Ag3VO4 [C2/c, monoclinic], biaxially strained by +3% in the (001) plane
functional: r²SCAN
volume per atom: 15 Å^3/atom
experimental value: unstrained Ag3VO4 (C2/c): volume = 14.58 Å³/atom (100 K, diffraction)

cubic CsNbO3
functional: HSEsol
calculated band gap: 2.2 eV